First-principles data

Compound & Symmetry & Case & experiment & Functional & Remark & Result \\
\hline
In₅Sb₄As & Imm2 & - & - & PET-MAD-S 1.6 (machine-learned potential) & - & arithmetic mean of the Voigt and Reuss shear moduli 21.19 GPa; Young's modulus (Voigt–Reuss–Hill average) 54.99 GPa \\
CaF2-type PtGa₂ & - & - & band gap 0 eV (CaF2 type, a metal, no gap) & PBEsol & - & calculated band-gap energy 0.00 eV \\
CdGeAs₂ & I-42d & cell parameters taken from CdSiAs₂ & unstrained CdGeAs2 (I-42d): highest zone-centre phonon 273.7 cm⁻¹ (room-temperature micro-Raman) & optB88-vdW & without LO-TO splitting & top zone-centre optical mode 263 cm-1 \\
TaW₂CN₂ & P3m1 & - & - & LAK & - & average DOS within approximately ±0.2 eV of the Fermi level 0.334 states/eV per atom \\
Sn₂Ge₂SSe₃ & Pm & -3% (001) biaxial strain & - & PBEsol0 & - & calculated lowest direct bandgap 1.633 eV \\
cubic perovskite RbCdF₃ & - & [001]–[110] shear strain: +0.75% & - & HSE06@PBE & - & calculated band-gap energy 5.14 eV \\
ZrReS4 & P-6m2 & - & - & r2SCAN+SOC & - & average DOS within approximately ±0.2 eV of the Fermi level 0.541 states/eV per atom \\
TaAl₂ & Cmmm & - & - & PBE & - & average DOS within approximately ±0.2 eV of the Fermi level 0.462 states/eV per atom \\